Computed values

| compound | space group | system | functional | remark | result | observed |
|---|---|---|---|---|---|---|
| orthorhombic Sc$_{5}$AlN$_{6}$ | Cmmm, no. 65 | $\mathrm{V_{Sc}}^{0}$ (site 2 of 3), supercell size: 24 atoms | MS1 | doubtful: the moment doesn't fit the electron count, so bands are partly filled on this k-mesh | net spin magnetization integrated over the cell 2.067 Bohr magnetons; maximum site-projected spin moment 0.368 Bohr magnetons | - |
| Co3Ni2 | R-3m | (10-11) surface, 4.2 Å film | r²SCAN | - | electron work function 4.60 eV | - |
| orthorhombic GeSeTe | Pmm2, no. 25 | - | rVV10 | - | density of states within about 0.2 eV of the Fermi energy 0.360 states/eV per atom; mean magnitude of the group velocity on the Fermi surface 5.365 10⁵ m/s; Voigt–Reuss–Hill shear modulus 12.11 GPa; VRH Young's modulus 32.08 GPa; polycrystalline Poisson's ratio ν (Hill average) 0.325 | - |
| tetragonal CaTaGe | P4/nmm, no. 129 | $\mathrm{C_{i}}^{0}$, 24-atom cell, μ$_{i}$ = μ$_{i}$(pure element) | r²SCAN | - | E$_{f}$ -0.66 eV | - |
| SrGaF5 | C2/c | - | r²SCAN | - | electron effective mass m* 0.58 m0 | - |
| tetragonal Sc$_{4}$ZrAg$_{3}$ | P4/mmm, no. 123 | $\mathrm{Au_{Ag}}$ (14-fold site), 1 in every 12 substituted | HSE | - | energy of substitution -1.22 eV | - |
| Ga3TeSeS | - | Al substituting for Ga (next to 1 Ga, 1 S and 2 Te) in a sheet, 8.33% Al | HSE | - | geometric thickness (center to center of the outermost atoms) 4.973 Å; ⟨d⟩ from the doped site to its 4 NNs 2.493 Å; relative variation of the area per atom -0.015 % | - |
| tetragonal SrRh$_{2}$As$_{2}$(1 0 1) | I4/mmm, no. 139 | 19.1 Å slab | DFT-LDA | - | electron work function 4.49 eV | - |
| rhombohedral Sc$_{3}$O(10$\bar{1}$0) | R$\bar{3}$c, no. 167 | 8.1 Å slab | SG4 | - | electron work function 2.96 eV | - |
| trigonal Zr$_{2}$Ta$_{3}$WC$_{6}$ | P$\bar{3}$m1, no. 164 | $\mathrm{W_{Zr}}^{0}$, supercell size: 36 atoms | BEEF-vdW | doubtful: the cells may differ in a second way, such as a distortion that only some of them made, so their differences needn't come from the stated change | density of states within about 0.4 eV of the Fermi energy 0.304 states/eV per atom | - |
| monoclinic Al$_{6}$PAs$_{4}$Sb | Pm, no. 6 | $\mathrm{Te_{Sb}}$, 1 in every 4 substituted | r²SCAN | - | lattice parameter a 7.020 Å; b-axis lattice constant 4.037 Å; c-axis length 9.909 Å; ⟨d⟩ from the doped site to its 4 NNs 2.681 Å; atomic volume change ΔΩ/Ω$_{0}$ -0.314 % | - |
| tetragonal GaSb(1 0 0) | I$\bar{4}$m2, no. 119 | 8.2 Å slab | r²SCAN | - | average nearest-neighbor distance ⟨d$_{NN}$⟩ 2.800 Å; z$_{max}$ − z$_{min}$ of the slab's atomic positions 5.630 Å; minimum interatomic distance 2.761 Å | - |
| monoclinic PtSSe | Cm, no. 8 | 2D form, 2-layer | HSE06+D3 | - | calculated lowest direct band-gap energy E$_{dir}$ 1.504 eV | - |
| tetragonal MgY$_{8}$S$_{4}$(1 0 1) | I4/m, no. 87 | 3.7 Å slab | SOGGA | - | electron work function 3.13 eV | - |
| trigonal RuRh(10$\bar{1}$0) | P$\bar{3}$m1, no. 164 | 9.3 Å slab | HISS | - | electron work function 4.79 eV | - |
| CuMoO$_{4}$-III | - | - | GGA-PBEsol | not the ground state | V/N 11.0 A^3/atom | volume 11.13 Å³/atom (diffraction) |
| monoclinic La$_{4}$Zn$_{4}$Si$_{3}$Ge | C2, no. 5 | - | HSE | - | V/N 22.6 A^3/atom | - |
| Zr3S2Se4 | C2/m | sheet, 3 layers | vdW-DF | - | electron affinity (EA) 5.22 eV | - |
| monoclinic Au$_{4}$Ag$_{3}$Sn$_{2}$ | C2/m, no. 12 | - | GGA-PBEsol | - | ΔE$_{f}$ -0.09 eV per atom | - |
| IrZnGa | P-62m | (10-10) surface, 14.4 Å film | HSE | - | electron work function 4.57 eV | - |
| monoclinic W$_{6}$Mo(1 1 0) | C2/m, no. 12 | 8.7 Å slab | GGA-PBEsol | - | γ$_{surf}$ 3.80 J/m² | - |
| merenskyite (PdTe$_{2}$) | - | $\mathrm{Re_{Pd}}$, 1 in every 9 substituted | TM | doubtful: it includes the strain energy of another functional's geometry | energy of substitution 1.93 eV | - |
| TiAl3 | I4/mmm | Au substituting for Al (site 5 of 5), 8.33% Au | GGA-PBEsol | - | density of states within about 0.4 eV of the Fermi energy 0.482 states/eV per atom | - |
| MnSb2 | Pa-3 | - | SevenNet-0 (machine-learned potential) | - | ΔE$_{f}$ 0.00 eV per atom | - |